Sr2Au3Si (space group Pmm2), (001) slab, outermost layer Au, subsurface Sr by r2SCAN → E_vac − E_F 3.95 eV
NdPt2B (space group P6222), (10-10) slab, outermost layer a half-occupied layer of Pt, subsurface Pt by r2SCAN → E_vac − E_F 4.04 eV
Sc6Se2S3 (space group C2/m), (131) slab, outermost layer Sc6Se2S3, subsurface Sc6Se2S3 by r2SCAN → E_vac − E_F 2.91 eV
cubic Laves phase GdRh2, (111) slab, outermost layer a half-occupied layer of Rh, subsurface Gd by r2SCAN → E_vac − E_F 2.95 eV
Ag3BiTe4 (space group C2/m), (001) surface, ending in Te over AgBi by r2SCAN+rVV10 → E_vac − E_F 4.79 eV
HoAgPb (space group P63mc), (0001) slab, outermost layer a half-occupied layer of Ho, subsurface Ag by r2SCAN → E_vac − E_F 2.63 eV
Y4PdAu3 (space group Pmm2), (001) slab, outermost layer Y, subsurface Au by r2SCAN → E_vac − E_F 3.29 eV
CaCu5Al7 (space group Imm2), (110) slab, outermost layer a half-occupied layer of Al, subsurface Al and Cu3Al by r2SCAN → E_vac − E_F 4.35 eV
Ni7Ge4 (space group Imm2), (100) surface, ending in Ni7Ge4 over Ni7Ge4 by r2SCAN → E_vac − E_F 4.92 eV
SrAu5 (space group P6/mmm), (10-10) slab, outermost layer Au, subsurface 2 Au by r2SCAN → E_vac − E_F 4.80 eV
NiCu3 (space group Cmmm), (110) slab, outermost layer NiCu, subsurface 2 Cu by r2SCAN → E_vac − E_F 4.99 eV
MnPd7P2 (space group I4/mmm), (101) slab, outermost layer a half-occupied layer of Pd, subsurface Mn by r2SCAN → E_vac − E_F 4.28 eV
L12 TiPt3 (space group Pm-3m), (110) slab, outermost layer a half-occupied layer of TiPt, subsurface 2 Pt by r2SCAN → E_vac − E_F 4.74 eV [measured: TiPt3 (Pm-3m): work function = 5.02 eV (single crystal, (111) face, ultraviolet photoelectron spectroscopy)]
β-osmium tetraphosphide, (111) slab, outermost layer P, subsurface P and Os by r2SCAN → E_vac − E_F 5.12 eV
TaNi4Pd (space group F-43m), (111) slab, outermost layer 3 Ni, subsurface Ta by r2SCAN → E_vac − E_F 4.92 eV
Nb2CS MAX phase (space group P63/mmc), (10-10) surface, ending in S (out of Nb2S) over 2 Nb (out of Nb2S) and 2 C by r2SCAN → E_vac − E_F 4.08 eV
Ta4Zn3 (space group P6/mmm), (10-10) slab, outermost layer Ta2Zn, subsurface Ta by r2SCAN → E_vac − E_F 4.31 eV
Sr3Al2NbO9 (space group P-3m1), (0001) slab, outermost layer a half-occupied layer of Nb, subsurface SrO3 by r2SCAN → E_vac − E_F 7.35 eV
CrB4 (space group Pnnm), (010) surface, ending in B over B and Cr by r2SCAN → E_vac − E_F 5.51 eV
Ti6NbZn5 (space group Cmmm), (010) surface, ending in Ti2Zn2 over Ti2NbZn by r2SCAN → E_vac − E_F 4.31 eV
Y3ZnN (space group Pm-3m), (100) slab, outermost layer Y2N, subsurface YZn by r2SCAN → E_vac − E_F 3.11 eV
beta-iron monoboride, (001) slab, outermost layer FeB, subsurface FeB by r2SCAN → E_vac − E_F 4.64 eV [measured: FeB (Pnma): work function = 3.6 eV]
Ta6S (space group C2/c), (001) slab, outermost layer TaS, subsurface Ta by r2SCAN → E_vac − E_F 4.08 eV
CeCoAl (space group C2/m), (001) slab, outermost layer Ce, subsurface CoAl by r2SCAN → E_vac − E_F 2.52 eV
ScPdPtGa (space group F-43m), (110) slab, outermost layer ScPdPtGa, subsurface ScPdPtGa by r2SCAN → E_vac − E_F 4.07 eV
SrPdSi3 (space group I4mm), (101) slab, outermost layer Sr, subsurface Si by r2SCAN → E_vac − E_F 2.08 eV
MoRu7 (space group P-6m2), (10-11) surface, ending in MoRu over 2 Ru by r2SCAN → E_vac − E_F 4.43 eV
LaAgSb2 (space group P4/nmm), (100) surface, ending in LaAgSb2 over LaAgSb2 by r2SCAN+rVV10 → E_vac − E_F 3.92 eV
Y3Ga5 (space group Pnma), (010) slab, outermost layer Ga, subsurface Y by r2SCAN → E_vac − E_F 3.86 eV
Y5Cu3 (space group P4/mmm), (101) slab, outermost layer Cu, subsurface Cu and Cu by r2SCAN → E_vac − E_F 3.97 eV
C15 LaRh2 (space group Fd-3m), (111) surface, ending in half a plane of Rh over La by r2SCAN → E_vac − E_F 2.69 eV
Ca3Ag2Al7 (space group R-3m), (0001) slab, outermost layer Al, subsurface Ca by r2SCAN → E_vac − E_F 3.78 eV